DFT results

Calculations on WMoC (P21212) with PET-MAD-S 1.6 (machine-learned potential) yield a volume per atom of 12 Å³ per atom.
In the lab, WO2 (P21/c) shows a volume of 11.09 Å³/atom (diffraction). With DFT (r2SCAN), we obtain for WO2 (P21/c) a volume per atom of 10 Å³ per atom.
With DFT-PBEsol, we obtain for AlGaO3 (R3c) a volume per atom of 9 Å³ per atom.
As measured, Ge (Fd-3m) has a volume of 22.63 Å³/atom (diffraction). With DFT (LDA), we obtain for Ge (Ia-3) a volume per atom of 20 Å³ per atom.